* In₂O₃ (indium oxide), (0001) slab, with a thickness of about 10 Å: HSE06@PBE ionization potential 7.7 eV
* B2 SiRu: RPBE (remark: doubtful: it includes the strain energy of another functional's geometry) formation energy from the elements -0.6 eV atom⁻¹; vs experiment: SiRu (phase not stated): formation enthalpy -67 kJ/mol, or -0.347 eV/atom (298 K)
* HfGeO₄ (hafnium germanate) (Cmmm, No. 65), (100) slab, 9.8 Å thick film: optB88-vdW ionization potential 7.9 eV
* α-quartz GeO2 (P3221), neutral H interstitial, 27-atom cell, Ge-rich: SevenNet-0+D3(BJ) (machine-learned potential) E_form 0.4 eV
* CoIn₂Na₃O₆ (C2/m, No. 12): PBEsol polycrystalline shear wave velocity 3.364 km/s, Debye temperature (elastic) 494.1 K
* Bi₂Te₃ (bismuth telluride) (R3̄m, No. 166), two-dimensional crystal, 1L nanosheet: HSE06@PBE calculated energy gap 1.5 eV; vs experiment: Bi2Te3 (rhombohedral tetradymite, R-3m): band gap 0.14 eV (film, 10 layers, 300 K, ARPES)
* Al₄GeO₈ (001) (C2/m, No. 12), 22.8 Å thick film: PBE conduction band minimum below the vacuum level 4.6 eV
* cubic strontium fluoride (311), 8.8 Å thick film: PBE mean nearest-neighbour distance 2.378 Å, geometric slab thickness excluding atomic radii 7.759 Å, closest atom–atom distance 2.276 Å
* Cd₂SeS (P4̄m2, No. 115), N_Se (site 2 of 2), substituted fraction x = 1/6: PBEsol (remark: doubtful) net spin magnetization integrated over the cell 0.481 μB, maximum local spin moment 0.076 μB
* PbSnSi₆ (R3m, No. 160), Si_Sn⁰, 32-atom supercell, referenced to the pure elements: LDA (remark: doubtful: it includes the strain energy of another functional's geometry) E_form 0.1 eV
* SnSi₄Ge₅ (Cm, No. 8), P_Ge (next to 4 Si), substituted fraction x = 1/15: PBEsol (remark: doubtful) unit cell dimension a 6.869 Å, lattice parameter b 20.00 Å
* Al₂Sc₃N₅ (C2/m, No. 12): r²SCAN formation energy from the elements -1.8 eV atom⁻¹
* PbI₂ (lead iodide) (P4₂/mnm, No. 136), (001) slab, 11.8 Å thick film: HSE06@PBE calculated direct band gap 2.587 eV; vs experiment: bulk PbI2 (P-3m1): band gap 2.3 eV
* LiAsSe₂ (110) (C2/m, No. 12), 10.9 Å thick film: optB86b-vdW calculated direct band gap 0.527 eV; vs experiment: bulk LiAsSe2 (Cc): band gap 1.06 eV (powder)
* CuAu₂ (0001) (P3̄m1, No. 164), 13.4 Å thick film: LDA electron work function 5.2 eV
* GeHf₂N₄ (P2₁/m, No. 11): PBEsol (remark: doubtful) formation energy from the elements -1.1 eV atom⁻¹